Calculated properties

With HSE06, we obtain for MgNb2O6 (space group P-31m) (on the lattice of MgV2O6) a calculated band gap of 4.65 eV. Experiment gives unstrained MgNb2O6 (Pbcn) an optical gap of 4.2 eV (single crystal, 15 K, optical absorption edge).